## Hf2SSe2Te in P3m1
LDA results
density of states within about 0.2 eV of the Fermi level: 0.211 states/eV per atom

## LaPdZn2Si in I4mm
r2SCAN results
volume: 19.0 Å³/atom

## AsCo2O8P in P-1, No. 2
HSE06+D3(BJ) results
bulk modulus: 98 GPa

## γ-CuTi, (110)-plane biaxial strain: -3%
optB88-vdW results
density of states within about 0.2 eV of the Fermi level: 0.585 states/eV per atom
mean Fermi velocity: 3.944 10⁵ m/s
energy relative to the unstrained cell: 23.03 meV/atom
mean in-plane stress, positive in tension: -9.118 GPa

## Ga4HfSc3Ta4 in I4mm, No. 107
r²SCAN+D3(BJ)-ATM results
volume: 19.0 Å³/atom

## BaO9Sn2Sr2Zr in P3m1, No. 156
evGW0@r²SCAN results
calculated band gap: 5.30 eV

## SiSn7 in R3m, No. 160
PET-OMAD-S (machine-learned potential) results
lowest optical phonon at the zone centre (negative if imaginary): 26.02 cm⁻¹

## rock-salt CaSe in Fm-3m
HSE06 results
calculated smallest direct gap: 4.065 eV
experiment: smallest direct gap = 4.9 eV (NaCl structure, 2 K, at X)

## Ga2Hg2S3Te in P3m1, No. 156, at p = 1 GPa
HISS+SOC results
calculated band gap: 0.00 eV

## AuGa6La in P4/mmm, No. 123
r2SCAN results
density of states within about 0.2 eV of the Fermi level: 0.254 states/eV per atom

## B2 CoSi, (001) biaxial strain, ε∥ = -2.25%, ε⊥ = 0
HSE06 results
remark: without LO-TO splitting
top optical phonon: 317 cm-1
experiment: unstrained CoSi (B20 cubic, P213): highest zone-centre phonon = 423.4 cm⁻¹ (single crystal, 40 K, inelastic neutron scattering)

## NbNi3 in Pmmn, No. 59, (010) biaxial strain, ε∥ = +1.6%, ε⊥ = 0
r2SCAN results
calculated band gap: 0.00 eV

## HfLu2O5 in C2/c, No. 15
r²SCAN+D3(BJ)-ATM results
calculated smallest direct gap: 5.120 eV

## BaKSb in P63/mmc, No. 194
PBEsol results
density: 4.408 g/cm³
mean distance to the nearest neighbour: 3.451 Å
lattice constant a: 5.638 Å
lattice constant c: 8.160 Å
mean distance from the K site to its 3 nearest neighbours: 3.255 Å

## AsInO4 in I41/a, No. 88
r2SCAN results
volume: 10.9 Å³/atom

## Nb4Ge3Sn in Pm
r2SCAN results
remark: without LO-TO splitting
top optical phonon: 281 cm-1

## ZnSiO3 in R3c
rigid-ion Morse (force field) results
bulk modulus: 190 GPa
experiment: ZnSiO3 (ilmenite): bulk modulus = 216 GPa (K' assumed 4, static compression XRD)

## L12 ZrAl3 in Pm-3m, at 3 GPa
SevenNet-0 (machine-learned potential) results
lowest optical phonon at the zone centre (negative if imaginary): 203.9 cm⁻¹

## Br2Cl4Cs2Te in I4/mmm, No. 139
WC results
remark: without LO-TO splitting
top optical phonon: 262 cm-1

## As2Ga4NP in P-42m, No. 111
PET-MAD-S 1.6 (machine-learned potential) results
energy of formation: -0.31 eV/atom

## GaScIn2N4 in Cm
DD-r²SCANH results
calculated band gap: 2.34 eV

## α-O5V2, (100)-plane biaxial strain: +3%
HSE06+BSE results
binding energy of the lowest direct exciton: 1.367 eV
energy of the lowest bright exciton: 2.977 eV

## AlYO3 in R-3
r2SCAN results
energy of formation: -3.51 eV/atom
experiment: AlYO3 (perovskite, Pnma): formation enthalpy = -1813.4 kJ/mol, or -3.7589 eV/atom (298 K)

## Co3MgC in Pm-3m, on the lattice of Co3ZnC
HSEsol results
net moment: 0.59 μB/atom

## Al4FeNi3 in P4/mmm, No. 123
SCAN results
density of states within about 0.2 eV of the Fermi level: 0.548 states/eV per atom

## CrGa2S4 in P-3m1, +1.5% biaxial strain in the (0001) plane
r2SCAN results
net moment: 0.55 μB/atom

## Sc3Sb2Se in P-3m1
r2SCAN results
density: 5.338 g/cm³
mean distance to the nearest neighbour: 2.857 Å
lattice constant a: 4.055 Å
lattice constant c: 9.990 Å
mean distance from the Sc site to its 6 nearest neighbours: 2.874 Å

## MgAu2SiSe4 in I-42m
vdW-DF-cx results
energy of formation: -0.26 eV/atom

## F6SnZn in R-3, No. 148, (0001)-plane biaxial strain: -3%
r2SCAN results
calculated band gap: 4.66 eV

## O2SnZn in I4mm, No. 107
HSE06 results
calculated band gap: 2.31 eV

## As5Ti4 in I4/m, No. 87
r²SCAN+SOC results
energy of formation: -0.87 eV/atom

## Al4As4SZn in R3m, No. 160, (0001) biaxial strain, ε∥ = +2.4%, ε⊥ = 0
r2SCAN results
lowest optical phonon at the zone centre (negative if imaginary): 54.22 cm⁻¹
mean electronic relative permittivity: 7.816
long-wavelength refractive index (mean over directions): 2.796